First-principles data

Q: What does GLLB-SC give for rhombohedral CsH6KO6Sn (R3, #146) (+1% biaxial strain parallel to (0001))?
A: The effective mass of electrons is 0.53 m₀.

Task: estimate the PET-OMat-S (machine-learned potential) result for tetragonal FeNi6Pt (P4/mmm, #123).
Answer: C44 120.9 GPa

Q: What does PBE give for monoclinic LiO4V2 (P21/m, #11)?
A: The length of lattice vector a is 5.037 angstrom, the lattice constant b is 5.795 angstrom, the length of lattice vector c is 5.299 angstrom, the density is 3.712 g/cm^3, the ⟨dNN⟩ is 1.933 angstrom and the lattice parameter β (conventional cell) is 91.25 degrees.

Q: What does PBE give for orthorhombic AuPdSn8 (C222, #21)?
A: The mean atomic volume is 25.4 Å^3/atom.

Task: estimate the r2SCAN result for tetragonal Al2LaO6Y (I-42m, #121).
Answer: effective mass of electrons 0.64 m₀

Q: What does PBE give for orthorhombic Ag3AuPb3Sb (Pmm2, #25)?
A: The near-Fermi-level density of states (DOS, window half-width ≈ 0.2 eV) is 0.349 states/eV per atom.

Task: estimate the HSE06@PBE result for hexagonal gallium nitride (GaN) (P63/mmc, #194).
Answer: computed bandgap 2.46 eV
In the lab, GaN (P63mc) shows a band gap of 3.36 eV (300 K, direct).

Q: What does SevenNet-l3i5 (machine-learned potential) give for orthorhombic BaO6SrZr2 (Amm2, #38)?
A: The lowest optical-branch frequency at the BZ center (negative for an imaginary mode) is -35.88 cm^-1.

Q: What does HSE06@PBE give for orthorhombic zirconium germanate (ZrGeO4) (Pmn21, #31)?
A: The computed bandgap is 3.49 eV.

Task: estimate the MS2 result for tetragonal bismuth oxide (Bi2O3) (P-4b2, #117) (remark: doubtful: it includes the strain energy of another functional's geometry).
Answer: ΔEf -0.92 eV atom⁻¹
Experimentally, Bi2O3 (P21/c) has a formation enthalpy of -577 kJ/mol (298 K).

Q: What does r2SCAN give for rhombohedral Ag3AlO3 (R32, #155)?
A: The mean atomic volume is 14.9 Å^3/atom.

Q: What does PBEsol give for monoclinic BiFeO6Sc2 (Cm, #8) (+2% biaxial strain parallel to (001))?
A: The length of lattice vector a is 8.578 angstrom, the lattice constant b is 6.121 angstrom, the length of lattice vector c is 6.662 angstrom, the density is 4.280 g/cm^3, the ⟨dNN⟩ is 1.944 angstrom and the shortest Sc nearest-neighbour distance is 1.957 angstrom.

Q: What does PBEsol give for hexagonal manganese monosilicide (MnSi) (P63/mmc, #194) (wurtzite-type initial configuration)?
A: The density is 4.284 g/cm^3, the ⟨dNN⟩ is 2.273 angstrom, the length of lattice vector a is 4.043 angstrom, the length of lattice vector c is 4.546 angstrom and the minimum pair distance r_min around Mn sites is 2.273 angstrom.
In the lab, MnSi (P213) shows a density of 5.9 g/cm³ (288 K).

Task: estimate the PBE result for orthorhombic O2PtS2Sr2 (Imm2, #44).
Answer: mean atomic volume 19.2 Å^3/atom

Q: What does optB88-vdW give for cubic nickel disilicide (NiSi2) (Fm-3m, #225) (+1% biaxial strain parallel to (110))?
A: The near-Fermi-level density of states (DOS, window half-width ≈ 0.2 eV) is 0.292 states/eV per atom and the mean Fermi velocity ⟨vF⟩ is 6.873 10⁵ m/s.

Q: What does PBEsol give for CsSrFe4As4 (C2/m) (remark: doubtful)?
A: The length of lattice vector a is 13.99 angstrom.

Q: What does r2SCAN give for tetragonal HfO4W (P4/mmm, #123) (remark: doubtful: it includes the strain energy of another functional's geometry)?
A: The ΔEf is -2.67 eV atom⁻¹.

Task: estimate the PET-OMAD-S (machine-learned potential) result for trigonal MoN2Ta (P3m1, #156).
Answer: C44 229.4 GPa, Poisson's ratio (Hill) 0.241, polycrystalline longitudinal sound velocity 7.009 km/s, transverse acoustic velocity vT in polycrystalline form 4.093 km/s and Debye temperature derived from elastic moduli 622.8 K

Q: What does PBE+D3(BJ) give for TaWMo2Se8 (Pmm2) (+2.4% biaxial strain in the (010) plane, other dimensions held)?
A: The ⟨dNN⟩ is 2.558 angstrom, the shortest W nearest-neighbour distance is 2.552 angstrom and the distance from tungsten to the furthest atom in its first coordination sphere is 2.558 angstrom.

Task: estimate the rev-vdW-DF2 result for NbWSe4 (P-3m1).
Answer: mean atomic volume 21.3 Å^3/atom

Q: What does PET-OMat-S (machine-learned potential) give for tetragonal cadmium tin nitride (CdSnN2) (P-4m2, #115)?
A: The ΔEf is 0.21 eV atom⁻¹.

Task: estimate the PBEsol result for monoclinic Al5Co4NbTi2 (Pm, #6) (-1.5% biaxial strain parallel to (100)).
Answer: mean atomic volume 13.2 Å^3/atom

Q: What does PBE give for trigonal C5GeSi4 (P3m1, #156) (remark: doubtful: it includes the strain energy of another functional's geometry)?
A: The ΔEf is -0.12 eV atom⁻¹.

Task: estimate the PBEsol+D3(BJ) result for Cu2S (Fm-3m).
Answer: mean atomic volume 13.2 Å^3/atom
In the lab, Cu2S (P43212) shows a volume of 15.02 Å³/atom (diffraction).

Q: What does SevenNet-l3i5 (machine-learned potential) give for tetragonal N4NbTi3 (P4/mmm, #123) (ε_[110] = -1.2%, uniaxial)?
A: The mean atomic volume is 9.9 Å^3/atom.

Q: What does HSE06@PBE give for Al4As3Sb (Cm) (+1% biaxial strain in the (010) plane)?
A: The computed minimum direct band gap is 1.486 eV.

Q: What does SevenNet-0 (machine-learned potential) give for rutile (titanium dioxide) (+2.4% biaxial strain parallel to (001))?
A: The mean atomic volume is 11.1 Å^3/atom.
Measurements on unstrained TiO2 (P42/mnm) find a volume of 10.39 Å³/atom (diffraction).

Task: estimate the LDA (VWN) result for orthorhombic S4SnV (Cmmm, #65).
Answer: total magnetic moment per atom 0.16 Bohr magnetons per atom

Q: What does PBEsol give for In3AlP4 (Pmmm)?
A: The ΔEf is 0.09 eV atom⁻¹.

Task: estimate the rev-vdW-DF2 result for cubic Sn3Y (Fm-3m, #225).
Answer: lowest optical-branch frequency at the BZ center (negative for an imaginary mode) 71.93 cm^-1

Task: estimate the r2SCAN result for cubic FePd2Pt (Fm-3m, #225) (at p = 4 GPa).
Answer: total magnetic moment per atom 1.03 Bohr magnetons per atom

Task: estimate the SCAN result for a nanosheet of zirconium disulfide (ZrS2) (-1.5% uniaxial strain along the shortest lattice vector).
Answer: CBM depth below vacuum 5.32 eV